DFT results

Compound, Space group, Case, Theory, Remark, Computed band-gap energy [eV], measured
Co3Rh2 (101) surface, I4/mmm, film thickness 7.7 Å, PBEsol, -, 0.00, -
NbSbSi (101) surface, P4/nmm, film thickness 6.6 Å, PBEsol, -, 0.00, -
Cl4Cs2Mg, I4/mmm, -, N12-SX, -, 6.31, -
Fe4Co, Fmmm, "(010) surface, 7.9 Å film", HSE06, -, 0.00, -
Hg4Se2Te3Zn (11-20) surface, R3m, film thickness 8.9 Å, HSE06, -, 1.45, -
Ba3O6Sc2, I4/mmm, -, HSE06, -, 3.45, -
Pd4Si2Sr, P4_2/mnm, -, HSE06, -, 0.00, -
S4SnY5 (001) surface, I4/m, film thickness 11.2 Å, HSE06, -, 0.00, -
triclinic IrTe2 (100) surface, -, film thickness 9.1 Å, PBEsol, -, 0.00, "bulk IrTe2 (C2/m): band gap 0 eV (a metal, no gap)"
BaAg2GeS4, I222, "(100) surface, 10.0 Å film", HISS, doubtful: a label or description may not fit the structure that was computed, 2.59, "bulk BaAg2GeS4 (I-42m): band gap 2.02 eV (powder, UV-Vis-NIR diffuse reflectance)"
HfMoN6Ti4 (110) surface, C2/m, film thickness 8.6 Å, HSE06, -, 0.00, -
ReSe4W, Pmmn, "two-dimensional crystal, 1 ML", HSE06+D3(BJ), -, 0.00, -
Al5BaNiPt (100) surface, Imm2, film thickness 10.3 Å, HSE06, -, 0.00, -
N2TaZr3 (010) surface, Cmcm, film thickness 11.0 Å, HSE06, -, 0.00, -
GdPt2In, -, "(10-10) film, about 8 Å thick, with Y for the outermost Gd", HSE06, -, 0.00, -
CGeSi, I-4m2, -, OFR2, -, 0.00, -